Calculated properties

formula; symmetry; experiment; theory; density of states within about 0.4 eV of the Fermi level [states/eV per atom]; spin polarisation near the Fermi level [%]; largest spin moment on one atom [μB]
intermetallic CoPd; R-3m; CoPd (alloy, Fm-3m): ordered moment 2 μB (for Co, neutron diffuse scattering); PBEsol; 1.170; -70.94; 1.868